According to EAM (force field), Au3Cu2 (P-3m1) (+1.2% uniaxial strain along [11-20]) has an energy difference ΔE with respect to the unstrained lattice of 0.015 meV atom⁻¹ and a tension-positive uniaxial stress of 0.108 GPa. At the AM05 level, Ca3 O8 V2 (#5) (at the lattice parameters of Sr3V2O8) shows a calculated min. direct gap of 3.579 eV. As measured, unstrained Ca3 O8 V2 (R3c) has a band gap of 3.55 eV (powder, UV-vis diffuse reflectance).